Simulation summary

Calculations on As₂CdP₂Sn₂Zn (space group C2) with PET-MAD-S 1.6 (machine-learned potential) yield a lowest q = 0 optical phonon frequency ν_opt (minus sign if imaginary) of 64.28 cm⁻¹.
Calculations on Br₄C₆O₆Ru₂ (space group C2/m) (2 GPa) with r2SCAN+D3(BJ) yield a unit-cell edge length a of 10.15 Å, a unit-cell parameter b of 7.149 Å, a c lattice constant of 8.978 Å, a crystallographic density Dx of 3.679 g/cm3, an average nearest-neighbor distance of 1.534 Å and a minimum first-shell coordination distance d_min of Ru of 1.872 Å.
With hybrid DFT (HSE06), we obtain for AlH₆Rb₃ (space group Fm3̄m) a calculated smallest direct gap of 4.166 eV.
With DFT (PBEsol), we obtain for GeMg₄N₈Si₃ (space group P1) (uniaxial strain ∥ [010]: -1.2%) (remark: without LO-TO splitting) a highest-frequency Γ mode without LO–TO splitting of 920 cm⁻¹.
Calculations on Co₂LaSi₂ (space group Fmmm) with DFT (PBEsol) yield a V/N of 15.6 A^3/atom. Measurements on Co2LaSi2 (I4/mmm) find a volume of 16.27 Å³/atom (diffraction).
Calculations on Al₂H₂SSe (space group P1) with HSE06+D3(BJ) (remark: doubtful: the cell isn't fully relaxed) yield a heat of formation of -0.59 eV atom⁻¹.
Calculations on MgSn2HgS4 (space group P2/m) with DFT (r2SCAN) yield a heat of formation of -0.59 eV atom⁻¹.
With r2SCANh, we obtain for rubidium hydrogen sulfide (space group Cmcm) (in the unit cell of KHS) a calculated VBM–CBM gap of 4.46 eV.
Calculations on 1T-palladium ditelluride with DFT (LDA) yield a V/N of 23.4 A^3/atom. Measurements on it find a volume of 23.90 Å³/atom (113 K, diffraction).
With hybrid DFT (HSE06), we obtain for C₄Si₃Ti (space group P3m1) (uniaxial strain ∥ [0001]: +1.6%) a calculated smallest direct gap of 2.084 eV.
With DFT (PBEsol), we obtain for CrB-type calcium monosilicide a V/N of 23.0 A^3/atom. In the lab, CaSi (Cmcm) shows a volume of 24.22 Å³/atom (diffraction).
With DFT (PBEsol), we obtain for AlAuCu₂ (space group Pmmm) a lowest q = 0 optical phonon frequency ν_opt (minus sign if imaginary) of 123.8 cm⁻¹.
Calculations on Cr₃Ga₂Mn (space group P4mm) with r2SCAN+SOC yield an electronic density of states near the Fermi level (within about 0.2 eV) of 0.686 states/eV per atom.
Calculations on AgGeLaMgSi (space group C222₁) with DFT (PBEsol) yield a bulk modulus K of 80 GPa.
With DFT (PBEsol), we obtain for BeCdP₄Sn₂ (space group I4̄) a mh* (harmonic average over directions) of 0.175 m₀, a Hill-averaged shear modulus GH of 38.61 GPa, a Young's modulus (Voigt–Reuss–Hill average) of 98.15 GPa, a c11 of 104.4 GPa and a c12 of 54.10 GPa.
Calculations on HgSeTe₄Zn₄ (space group I4̄) with MACE-MPA-0 (machine-learned potential) yield a Hill-averaged shear modulus GH of 19.00 GPa, a Young's modulus (Voigt–Reuss–Hill average) of 49.73 GPa, a c11 of 63.94 GPa, a c12 of 29.93 GPa, a c13 of 35.99 GPa and a c33 of 58.66 GPa.